In experiments on Bi2MoO6 (Pca21), the band gap is 2.6 eV.
Task: estimate the HSE06+D3 result for Bi2MoO6 (space group P21/c) (remark: D3 may have made this false).
Answer: theoretical Eg 3.63 eV

In experiments on Ga4SnSe7 (Pc), the band gap is 2.55 eV.
Q: What does PBEsol-1/2 give for Ga4SnSe7 (space group Pc) (on the r2SCAN+rVV10 structure)?
A: The theoretical Eg is 2.29 eV.